crystal	symmetry	system	experiment	theory	V/N [A^3/atom]
LiAgH2O2	Pma2	-	-	PBEsol	9.2
YbPbSe2	R-3m	-	-	PBEsol	26.6
Sb2Te3	R-3m	4.5 GPa	Sb2Te3 (R-3m) at ambient pressure: volume = 31.24 Å³/atom (diffraction)	SevenNet-0+D3(BJ) (machine-learned potential)	29.0
ordered Hg0.5Zn0.5S0.375Te0.625	P3m1	uniaxial strain ε = +2.4% along [1-100]	-	Stillinger-Weber (force field)	27.3
Sr4PdPb	Pmn2_1	-	-	PET-MAD-S 1.6 (machine-learned potential)	35.9
Co2Al5	P6_3/mmc	biaxially strained by -1.5% in the (0001) plane	unstrained Co2Al5 (P63/mmc): volume = 13.67 Å³/atom (diffraction)	PET-OMAD-S (machine-learned potential)	13.2
ScGe2SbTe5	P3m1	-2% biaxial strain in the (0001) plane	-	rev-vdW-DF2	28.4
SrYCo4C4	F222	-1% biaxial strain in the (001) plane	-	PET-OMat-S (machine-learned potential)	11.5
TiRuO4	Pmn2_1	uniaxial strain ε = -2.25% along [001]	-	MACE-MPA-0 (machine-learned potential)	10.8
Ce2TiAlO6	P4/mmm	-	-	PBEsol	11.2
PtTiSi2	Pmn2_1	-	-	PET-OMat-S (machine-learned potential)	15.6
La2YLuO6	P3m1	-	-	PBE	15.1
BaMo6S8	R-3	biaxially strained by -1% in the (0001) plane	unstrained BaMo6S8 (R-3): volume = 19.54 Å³/atom (177 K, diffraction)	MACE-MPA-0 (machine-learned potential)	19.7
RuPdSi2	P21	-	-	PBEsol	13.1
Cd5Mg2S7	R3m	-	-	PBEsol	24.1
HgZnS2	P3m1	-	-	PBE	23.4
Sr3AsBi	Pm-3m	-	-	PBEsol+D3(BJ)	37.3
CuMnAs	Pmm2	biaxially strained by +0.5% in the (001) plane	-	PBEsol	13.8
YFe2Si2	I4/mmm	-	-	PET-OMat-S (machine-learned potential)	14.9
AlB5P6	Amm2	4 GPa	-	GFN1-xTB (tight binding)	15.4
Si7C	Amm2	biaxially strained by -2.4% in the (001) plane	-	GFN1-xTB (tight binding)	18.6
KLaTi2O6	P4/mmm	ordered, space group P4/mmm, 67% unlike pairs	-	r2SCAN	12.0
Hf3B2	P6_3/mmc	-	-	PET-OMAD-S (machine-learned potential)	16.6
ScInGa2O6	Cm	biaxially strained by -1% in the (001) plane	-	SevenNet-0+D3(BJ) (machine-learned potential)	12.0